Calculated properties

Within HSE12s+SOC, Ge3Si4C7 (R3m) is found to have an effective mass of electrons of 0.43 m_0.

Within hybrid DFT (HSE06), Ce2N2Se (P-3m1) (under biaxial strain of -3% in the (0001) plane, other dimensions fixed) is found to have an avg. NN distance rNN of 2.398 Å, a d_min(N–first shell) of 2.250 Å and a first-shell N bond distance (max.) of 2.288 Å.

VMoSi4 (C2/m) was studied in PET-OMAD-S (machine-learned potential), where its volume per atom equals 12.9 Å³ per atom.

TiNiCu (I4mm) was studied in DFT-PBEsol, where its lowest zone-centre optic mode frequency (negative when imaginary) equals 196.3 1/cm.

Within DFT-PBEsol, C54 titanium disilicide (+2.4% uniaxial strain parallel to [001]) is found to have an electrical resistivity at 300 K of 11.6 μΩ·cm. Experiment gives unstrained TiSi2 (Fddd) a resistivity of 16.9 μΩ cm (293 K).

Ga2Al2AsSb3 (P3m1) was studied in DFT (LDA), where its volume per atom equals 26.9 Å³ per atom.

Within DFT (r2SCAN), ZrAu4Zn3 (P4/mmm) is found to have a density of 13.26 g/cm3, an avg. NN distance rNN of 2.769 Å, a unit cell dimension a of 4.427 Å, a length of lattice vector c of 6.870 Å and an average nearest-neighbor distance at the 8-coordinate Zr site of 2.872 Å.

hcp cobalt (P6_3/mmc) (+1% uniaxial strain parallel to [1-100]) was studied in DFT-PBEsol, where its volume per atom equals 10.4 Å³ per atom. As measured, unstrained Co (P63/mmc) has a volume of 11.07 Å³/atom (diffraction).

Within rVV10, ordered W0.5Mo0.5S1.75Se0.25 (P3m1) (under biaxial strain of +1.5% in the (0001) plane, other dimensions fixed) is found to have a lowest zone-centre optic mode frequency (negative when imaginary) of 15.53 1/cm.

Within WC, cadmium telluride ((111) biaxial strain, ε = -2%) is found to have a strain energy Es of 6.713 meV atom⁻¹ and an average of the two in-plane principal stresses (tension taken as positive) of -1.526 GPa.

γ-Si3N4 (Fd-3m) (+0.8% uniaxial strain along [001]) was studied in DFT (LDA), where its strain energy Es equals 0.655 meV atom⁻¹ and its uniaxial stress (tension positive) equals 3.583 GPa.

Within DFT-PBEsol, ordered Rb0.5Cs0.5PbAs (C2/m) (remark: doubtful: it relaxed to a cell whose proportions differ from the given one's by over 8%) is found to have an enthalpy of formation of -0.29 eV atom⁻¹.